DFT results

Calculations on α-manganese sulfide with WC (remark: not the ground state) yield a theoretical electronic band gap of 0.00 eV. With TPSS, we obtain for RuRhAl2 (P4/mmm) (-1% uniaxial strain along [110]) a N(E) within ~0.2 eV of EF of 0.409 states/eV per atom and an average Fermi velocity of 5.488 10⁵ m/s. Calculations on InCd (#65) with PBE yield a volume of 25.4 Å³ per atom. Calculations on Mo₃LiSe₆ (#164) with GFN1-xTB (tight binding) (remark: doubtful: it relaxed to a cell whose proportions differ from the given one's by over 8%) yield a min. optical phonon freq. at Γ (imag. as negative) of 21.13 cm⁻¹. Calculations on Al₄Ru₈Nb₃Ti (#166) with PBE yield a formation energy from the elements of -0.67 eV/atom. With PET-OMat-S (machine-learned potential), we obtain for CoTi₃Si₈ (#221) a volume of 16.4 Å³ per atom. Calculations on yttrium borate (#221) with PBEsol yield a formation energy from the elements of -2.47 eV/atom. Calculations on Ni₂PdPt₃Fe₂ (#25) (in the unit cell of Fe₂Co₃PdNi₂) with PBE yield a net spin moment of 1.09 μB/atom. Calculations on Si₇C₆Ge (#160) (under 6 GPa) with GFN1-xTB (tight binding) yield a volume of 12.4 Å³ per atom. With HSEsol, we obtain for a sheet of ScSbSe₂Te (remark: doubtful) an E_vac − E_CBM of 4.88 eV. With PBEsol, we obtain for SiSn (#164) a volume of 26.5 Å³ per atom. Calculations on Sn₂Au₂AgIn (#71) (in the unit cell of InCuAu₂Sn₂) with r2SCAN (remark: doubtful: it relaxed to a cell whose proportions differ from the given one's by over 8%) yield a N(E) within ~0.2 eV of EF of 0.356 states/eV per atom. With PBEsol, we obtain for PtPdGe₂ (#99) a DOS(EF) of 0.159 states/eV per atom and an average Fermi velocity of 9.501 10⁵ m/s. Calculations on GaInS₂ (#186) ((0001) plane strained biaxially by +3%, remaining dimensions unchanged) with PBE+D3(BJ) yield a theoretical electronic band gap of 0.54 eV. With rev-vdW-DF2, we obtain for Bi2Te (P4/nmm) a formation energy from the elements of 0.08 eV/atom. With r2SCAN, we obtain for Ti3VSi2Ge2 (Pmmm) a unit-cell edge length a of 3.583 Å, a cell length b of 4.441 Å, a unit cell dimension c of 7.460 Å, a ρ_calc of 5.539 g/cm³ and a ⟨dNN⟩ of 2.576 Å. Calculations on hafnium silicate (#65) with PET-OMat-S (machine-learned potential) yield a bulk modulus K of 240 GPa. With PBE, we obtain for Tl₃In₃LuMg (#115) (+1% biaxial strain parallel to (001)) a N(E) within ~0.2 eV of EF of 0.571 states/eV per atom, a strain-induced change in total energy of 0.796 meV atom⁻¹ and an avg. in-plane stress (+ = tension) of 0.305 GPa. Calculations on diamond (carbon) with PBE yield a volume of 5.7 Å³ per atom. When C (Fd-3m) is measured, the volume is 5.67 Å³/atom (323 K, diffraction). Calculations on SrCaZrMnO6 (Pmmm) with PBEsol yield a highest spin moment of any atom of 2.651 μB. Calculations on TaIrAl2 (I-4m2) (-2.4% uniaxial strain along [110]) with revTPSS (remark: doubtful: it includes the strain energy of another functional's geometry) yield a strain-induced change in total energy of 7.718 meV atom⁻¹. Calculations on PbSc2B2O7 (R32) with MACE-MPA-0 (machine-learned potential) yield a volume of 17.2 Å³ per atom. Calculations on Hf3ZrN2 (Amm2) (+2.4% uniaxial strain along [001], other dimensions held) with PBEsol yield a ⟨dNN⟩ of 2.231 Å, a min. Hf–1NN distance of 2.216 Å and a maximum first-shell bond length around hafnium of 2.267 Å. With revPBE, we obtain for monoclinic HfO2 (P21/c) a theoretical minimum direct band gap of 4.219 eV. As measured, it has a smallest direct gap of 5.61 eV (monoclinic, powder, 300 K, diffuse reflectance). With PBEsol, we obtain for Cd₄MgO₅ (#8) (under 5 GPa) a maximum first-shell bond length around magnesium of 1.972 Å and a volume change of -4.183 %. Calculations on δ′-Al₃Li with LDA yield a min. optical phonon freq. at Γ (imag. as negative) of 219.7 cm⁻¹. With PBEsol, we obtain for Al₂AsSb (#160) (remark: without LO-TO splitting) a maximum zone-center phonon frequency (no LO-TO splitting) of 356 cm⁻¹. Calculations on PbFCl (#194) ([0001] axis strained by +1%, remaining dimensions unchanged) with PBE yield a mh* (harmonic average over directions) of 1.094 mₑ, a strain-induced change in total energy of 0.233 meV atom⁻¹ and a uniaxial stress (tension positive) of 0.427 GPa. With r2SCAN, we obtain for TaTiGe₂ (#25) (+3.6% biaxial strain parallel to (001)) a N(E) within ~0.2 eV of EF of 0.465 states/eV per atom and an average Fermi velocity of 6.123 10⁵ m/s. With PBEsol, we obtain for Ti₂SnO₆ (#21) (remark: doubtful) a mh* (harmonic average over directions) of 2.594 mₑ. Calculations on ScAuCl₄ (#12) with PBE+D3(BJ) (remark: doubtful) yield a mh* (harmonic average over directions) of 1.752 mₑ. With PET-OMat-S (machine-learned potential), we obtain for BAlP₂ (#115) ([110]–[001] shear strain: +3%) a min. optical phonon freq. at Γ (imag. as negative) of 195.1 cm⁻¹.